Within DFT (LDA), a two-dimensional crystal of InGaSe2 (remark: doubtful) is found to have an electron affinity of 4.29 eV.

Experimentally, MnPSe3 (R-3) has an ordered moment of 4.666 μB (layered rhombohedral, powder, for Mn, 15 K, neutron magnetic PDF). MnPSe3 (R-3, #148) was studied in DFT (LDA), where its largest atomic spin magnetic moment equals 3.965 Bohr magnetons.

Experimentally, PbS0.5Se0.5 (alloy, Fm-3m) has a band gap of 0.33 eV (300 K). Pb2SSe (R-3m, #166) was studied in hybrid DFT (HSE06), where its calculated smallest direct gap equals 0.941 eV.

A two-dimensional crystal of SnTe was studied in DFT (PBEsol), where its unit-cell parameter a equals 4.476 angstrom, its mean NN distance equals 2.885 angstrom, its vertical distance between the top and bottom atoms equals 3.135 angstrom, its d_min(Sn–first shell) equals 2.885 angstrom and its maximum first-shell bond length around tin equals 3.175 angstrom.

Within DFT (PBE), brookite TiO2 (Pbca) (-3% biaxial strain in the (001) plane) is found to have a maximum first-shell bond length around titanium of 2.091 angstrom and a (001) out-of-plane strain of 3.035 %.

Cd3Mg4O7 (Imm2, #44) was studied in SevenNet-0 (machine-learned potential), where its lowest zone-centre optic mode frequency (negative when imaginary) equals 48.53 cm-1.

GeSi2N4 (P2_1/m, #11) was studied in vdW-DF-C09, where its calculated band gap equals 3.63 eV.

In3GaN4 (Cm) was studied in DFT (PBEsol), where its unit-cell parameter a equals 12.67 angstrom, its cell length b equals 3.442 angstrom, its lattice constant c equals 5.980 angstrom, its crystal density equals 6.776 g/cc, its mean NN distance equals 2.049 angstrom and its β (conventional cell) equals 117.9 deg.

Within DFT (PBE), FeCo2Ni (P4mm, #99) is found to have a V/N of 11.1 Å³ per atom.

CsK (Pm-3m, #221) (-3% biaxial strain in the (001) plane) was studied in DFT (PBEsol), where its N(E) within ~0.2 eV of EF equals 0.960 states/eV per atom, its mean magnitude of the group velocity on the Fermi surface equals 4.355 10⁵ m/s, its strain energy per atom equals -0.528 meV atom⁻¹ and its mean in-plane stress σ∥ (positive = tensile) equals 0.010 GPa.

A two-dimensional crystal of TiS2 was studied in r2SCAN+SOC, where its electron affinity equals 5.77 eV.

Al2AsSb (P4/mmm, #123) (at 4 GPa) was studied in DFT (LDA) (remark: doubtful), where its mean magnitude of the group velocity on the Fermi surface equals 6.317 10⁵ m/s.

Within DFT (PBE), V2STe2 (P3m1, #156) (-3.6% biaxial strain in the (0001) plane) is found to have a mean in-plane stress σ∥ (positive = tensile) of -8.735 GPa.

Within DFT (PBEsol), Pt9Al2Ge (P-3m1, #164) is found to have a ΔHf of -0.58 eV per atom.

Y3Si6N11 (P4bm, #100) (-2.25% biaxial strain in the (110) plane) was studied in PET-MAD-S 1.6 (machine-learned potential), where its strain energy per atom equals 13.79 meV atom⁻¹ and its mean in-plane stress σ∥ (positive = tensile) equals -8.435 GPa.

LuAlO3 (C2/m, #12) (at 2 GPa) was studied in DFT (PBE) (remark: doubtful), where its directionally averaged hole effective mass (harmonic mean) equals 1.226 m_e.